Simulation summary

PtS (P42/mmc, #131) | DFT (PBEsol) | theoretical band gap 0.46 eV [measured: band gap = 0.64 eV (thermal gap)]
Ti3Al5 (P4/mmm, #123) | r2SCAN meta-GGA | theoretical band gap 0.00 eV
Sn2TiO4 (P-3m1, #164) | HSE06 hybrid DFT | theoretical band gap 2.55 eV [measured: Sn2TiO4 (P42/mbc): band gap = 1.5 eV (powder, surface photovoltage spectroscopy)]
Ag2AlGaS3Te (P1) | r2SCAN0 | theoretical band gap 3.35 eV
CdY4Zn2Al (R-3m, #166) | r2SCAN meta-GGA | theoretical band gap 0.00 eV
CaCuGa3 (F222, #22) | DFT (PBEsol) | theoretical band gap 0.00 eV
Y2Ir2In (Immm, #71), biaxial ε∥ = -3%, (100) plane | r2SCAN meta-GGA | theoretical band gap 0.00 eV
NaInS2 (R-3m, #166), cell parameters taken from NaInSe2 | WC | theoretical band gap 1.37 eV [measured: unstrained NaInS2 (R-3m): band gap = 2.3 eV]